Calculated properties

cadmium orthogermanate (Cd$_2$GeO$_4$) (Pbam)
functional: SevenNet-l3i5 (machine-learned potential)
cell volume per atom: 12.1 Å³/atom
expt.: Cd2GeO4 (Pnma): volume 13.54 Å³/atom (diffraction)

CdAuKS$_2$ (P2/c)
functional: hybrid DFT (HSE06)
calculated bandgap: 3.01 eV

Nb7Mo (P4/mmm), +1.5% biaxial strain in the (110) plane
functional: MS-B86bl
D(E) averaged from about 0.2 eV below to about 0.2 eV above E$_F$: 1.305 states/eV per atom

PbSn$_4$SiN$_2$ (P2/m)
functional: DFT (r2SCAN)
remark: without LO-TO splitting
highest-frequency Γ mode without LO–TO splitting: 436 1/cm

Mn$_6$CN$_2$ (P$\bar{3}$1m)
functional: DFT (PBEsol)
incompressibility: 249 GPa

Ni$_3$PtFe$_2$ (P4/mmm)
functional: DFT (r2SCAN)
D(E) averaged from about 0.2 eV below to about 0.2 eV above E$_F$: 0.932 states/eV per atom
near-E$_F$ spin polarization: -62.58 %
maximum local spin moment: 2.948 μ_B

C6H4ClNO2 (P-1), at 4.5 GPa
functional: HISS
electron effective mass m*: 0.99 mₑ

GaAlPSb (P3m1)
functional: DFT (PBEsol)
incompressibility: 62 GPa

Zr$_3$Sr$_4$O$_{10}$ (I4/mmm)
functional: mBJ
median ħω of optical transitions: 9.301 eV

NiPt$_6$Fe (P4/mmm)
functional: DFT (r2SCAN)
magnetic moment per atom: 0.24 Bohr magnetons per atom

GdNbO4 (C2/c), -1% uniaxial strain along [010]
functional: PBE0
maximum local spin moment: 6.940 μ_B

NaLaNiCuAs2 (P-6m2), +1.6% biaxial strain in the (0001) plane
functional: DFT-LDA
D(E) averaged from about 0.4 eV below to about 0.4 eV above E$_F$: 0.582 states/eV per atom

BaRuPF (P4/nmm)
functional: DFT (r2SCAN)
unit-cell parameter a: 4.082 Å
cell length c: 9.362 Å
density: 6.139 g/cm3
average nearest-neighbor distance: 2.471 Å
shortest bond length from F to its first coordination sphere: 2.608 Å
maximum distance from F to its first-shell neighbors: 2.886 Å

Al$_2$CrTa$_3$C$_2$ (P3m1)
functional: HSEsol
cell volume per atom: 13.2 Å³/atom

CuNiLa$_2$ (P2$_1$/m)
functional: vdW-DF2
D(E) averaged from about 0.2 eV below to about 0.2 eV above E$_F$: 0.978 states/eV per atom

dihafnium sulfide (Hf$_2$S) (P6$_3$/mmc), +2.25% shear deformation between [0001] and [11$\bar{2}$0]
functional: DFT (r2SCAN)
remark: doubtful
D(E) averaged from about 0.2 eV below to about 0.2 eV above E$_F$: 0.425 states/eV per atom